hexagonal TaSi2: calculated and measured properties

Young's modulus. Calculations give 340 GPa with PBE, 371 GPa with r2SCAN, 378 GPa with r²SCAN+rVV10, 308.6 GPa with PET-OMAD-S (machine-learned potential) and 363.1 GPa with PBEsol. In the lab it is 337 GPa (293 K), 359 GPa (295 K, resonant ultrasound spectroscopy) and 357 GPa.

C13. Calculations give 92.3 GPa with r2SCAN, 102.7 GPa with PET-OMAD-S (machine-learned potential) and 92.67 GPa with PBEsol. In the lab it is 90.1 GPa (resonant ultrasound spectroscopy).

Lattice constant a. Calculations give 4.765 Å with PBEsol, 4.738 Å with LDA, 4.78 Å with r2SCAN and 4.807 Å with PBE. Measurements give 4.77 Å and 4.773 Å (CrSi2 type).